Calculated properties

With HSE, we obtain for HfTiZn2 in Fm-3m, cubic a lowest optical phonon at the zone centre (negative if imaginary) of 174.3 cm⁻¹. With DFT-LDA, we obtain for TiHfN2 in R-3m, rhombohedral a density of states within about 0.2 eV of the Fermi level of 0.376 states/eV per atom and a mean Fermi velocity of 6.737 10⁵ m/s. With GGA-PBEsol, we obtain for Pb2MgSnSe4 in P2/m, monoclinic (remark: without LO-TO splitting) a top optical phonon of 183 cm-1. Calculations on Pb6CdSe7 in I4/mmm, tetragonal (under biaxial strain of +1% in the (110) plane) with GW (G₀W₀@r²SCAN) (remark: doubtful: the step to a band edge, which was taken from another method's bands, may not hold here) yield a calculated band gap of 0.95 eV. Calculations on CSi5 in P2/m with revM11 (remark: doubtful) yield a calculated band gap of 0.87 eV. With r²SCAN+rVV10, we obtain for LaScO3 (lanthanum scandium oxide) in P63/mmc, hexagonal an energy of formation of -3.78 eV/atom. With PET-OMat-S (machine-learned potential), we obtain for Zr2GaC in R3m, rhombohedral a lowest optical phonon at the zone centre (negative if imaginary) of 89.64 cm⁻¹. With r²SCAN+SOC, we obtain for TiMoS4 in R3m, rhombohedral (-1.6% [1-100] uniaxial strain) a density of states within about 0.2 eV of the Fermi level of 0.250 states/eV per atom. With rVV10, we obtain for Ti4MoCo3 in P4/mmm, tetragonal a calculated band gap of 0.00 eV. Calculations on NbV3CN3 in P3m1 with r²SCAN yield a density of 6.705 g/cm³, a mean distance to the nearest neighbour of 2.085 Å, a lattice constant a of 2.818 Å, a lattice constant c of 10.79 Å and a mean distance from the V site to its 6 nearest neighbours of 2.082 Å. As measured, Sr2AlNbO6 (Fm-3m) has a = 7.779 Å (295 K, X-ray powder diffraction). Calculations on Sr2AlNbO6 in Fm-3m with HSE yield a lattice constant a of 7.770 Å, a density of 5.538 g/cm³, a mean distance to the nearest neighbour of 2.086 Å and a mean distance from Sr to its 12 nearest neighbours of 2.747 Å. Calculations on CsKCd2P2 in P-3m1 with GGA-PBEsol yield a mean electron mass of 0.05 m_e.